DFT results

* MoGaSb in #107: r2SCAN meta-GGA (remark: doubtful) basal-plane ρe-ph at 300 K 46.60 μΩ cm, c-axis resistivity due to electron-phonon scattering at 300 K 42.54 μΩ cm, λe-ph 0.097, conduction-electron mean free path at 300 K 20.51 nm
* GaAl₃P₃Sb in #156: MS2 (remark: doubtful: it includes the strain energy of another functional's geometry) enthalpy of formation -0.46 eV/atom
* full-Heusler Co₂FeAl, ε_biax = -2% in the (001) plane: HISS theoretical band gap 0.00 eV
* Co₂NiGe₂ in #160: PET-OMat-S (machine-learned potential) enthalpy of formation -0.09 eV/atom
* Hf₂NiSi₂ in #71, cell parameters taken from Hf₂PdSi₂: SevenNet-0 (machine-learned potential) (remark: without LO-TO splitting) maximum zone-center phonon frequency (no LO-TO splitting) 346 cm⁻¹
* Cs₂CaMnBr₆ in #164: MGGAC largest local spin magnetic moment μ_spin 4.581 Bohr magnetons
* LiZrIrSi in #216: PET-MAD-S 1.6 (machine-learned potential) mean atomic volume 14.9 Å³ per atom
* magnesium orthogermanate in #74: GGA-PBEsol theoretical band gap 2.99 eV [measured: Mg2GeO4 (spinel, Fd-3m): optical gap = 5.1 eV (film, spectroscopic ellipsometry)]
* TaVMoCu in #216: GGA-PBEsol enthalpy of formation 0.13 eV/atom
* ordered Hf₀.₅Ti₁.₅Ga in #164: GGA-PBEsol c33 216.7 GPa, c44 72.18 GPa, ν_VRH 0.273, vL (polycrystal) 5.313 km s⁻¹, vt (polycrystal) 2.968 km s⁻¹, θD from elastic constants 387.6 K
* Rb₂MnI₄ in #139: PBEsol+DMFT largest lasting magnetic moment of any d shell in the paramagnetic regime 4.860 Bohr magnetons, largest equal-time local magnetic moment of any d shell 4.874 Bohr magnetons
* monoclinic Ba₂BiTaO₆: HSE06 hybrid DFT theoretical minimum direct band gap 3.591 eV [measured: Ba2BiTaO6 (R-3): band gap = 3.2 eV (film, 40 nm, optical absorption)]
* Zn₂ZrO₄ in #227: r2SCAN meta-GGA average electron effective mass 0.38 m0
* ordered Mg₀.₂Zn₀.₈Se in #160: GGA-PBEsol mean atomic volume 23.1 Å³ per atom
* Sc₂AgGa₃ in #156, cell parameters taken from Sc₂CuGa₃: HISS theoretical band gap 0.00 eV
* W₂IrCu in #139: GGA-PBEsol lowest zone-center optical phonon frequency (negative if imaginary) 99.50 cm⁻¹
* indium bismuthide in #136: SCAN+rVV10 mean atomic volume 39.5 Å³ per atom [measured: InBi (P4/nmm): volume = 29.88 Å³/atom (diffraction)]
* manganese metasilicate in #148, ε_biax = +1.6% in the (0001) plane: PBEsol+U theoretical band gap 3.69 eV
* LaNbGe in P4/nmm: r2SCAN meta-GGA mass per unit volume 7.140 g cm⁻³, mean distance to the closest neighbouring atom 2.874 Å, length of lattice vector a 4.090 Å, unit cell dimension c 8.465 Å, average distance from the Nb site to its 8 nearest neighbors 2.827 Å
* ordered Sn₀.₅Ge₁.₅C in #156, under an applied pressure of 2.5 GPa: M06-SX theoretical band gap 0.00 eV
* CoNi2Fe3 in C2/m: GGA-PBEsol magnetization M 1.69 Bohr magnetons per atom
* Sr₂Mn₂OTe₂F₂ in #139: HISS theoretical minimum direct band gap 3.248 eV, largest local spin magnetic moment μ_spin 4.324 Bohr magnetons
* SeP₂O₆F₂ in #147: DFT-LDA (remark: doubtful) average electron effective mass 3.03 m0
* CaPd₂PAs in #107: HSE06 hybrid DFT electronic density of states near the Fermi level (within about 0.2 eV) 0.309 states/eV per atom
* InSn₃ in #139: MS1 enthalpy of formation 0.03 eV/atom
* BiAs₃S₆ in #26: DFT-LDA average electron effective mass 0.42 m0
* Ba₂SrCu₆Ga₃ in #12: MACE-MPA-0 (machine-learned potential) bulk modulus B0 45 GPa
* LaZnPb in #186: GGA-PBEsol c33 52.79 GPa, c44 48.46 GPa, ν_VRH 0.297, vL (polycrystal) 3.228 km s⁻¹, vt (polycrystal) 1.736 km s⁻¹, θD from elastic constants 195.6 K
* Na₂Li₂TiO₄ in #12, cell parameters taken from Na₂Li₂HfO₄: mBEEF theoretical minimum direct band gap 3.094 eV
* Ba₂SrO₃ in #63, under an applied pressure of 6 GPa: DD-RSH-CAM theoretical minimum direct band gap 5.342 eV
* BaSiSe₃ in #12: MACE-MPA-0+D3(BJ) (machine-learned potential) enthalpy of formation -1.16 eV/atom
* LuIn₂AuO₆ in #2: r2SCAN0+SOC mean atomic volume 12.4 Å³ per atom